First-principles data

Ti2TaPd3Si2Ge (No. 6) was studied in r2SCAN meta-GGA, where its cell volume per atom equals 15 Å³ per atom. Within DFT (PBE), Co2NiRuSi8 (No. 123) is found to have a cell volume per atom of 14 Å³ per atom. Within GFN1-xTB (tight binding), Al3Ga3P2As3Sb (No. 8) is found to have a cell volume per atom of 23 Å³ per atom. ordered Sn0.75Si0.25 (No. 115) was studied in PET-OMAD-S (machine-learned potential), where its cell volume per atom equals 31 Å³ per atom. BiSbS3 (No. 160) was studied in PBE+D3(BJ), where its cell volume per atom equals 24 Å³ per atom. KAlTe2 (No. 140) was studied in r2SCAN meta-GGA, where its cell volume per atom equals 33 Å³ per atom. Within PET-OMat-S (machine-learned potential), ordered Sn0.25Si0.75 (No. 156) is found to have a cell volume per atom of 24 Å³ per atom. Within DFT (PBEsol), Li2La2Ge3 (No. 63) is found to have a cell volume per atom of 21 Å³ per atom. Experimentally, Li2La2Ge3 (Cmcm) has a volume of 21.55 Å³/atom (200 K, diffraction).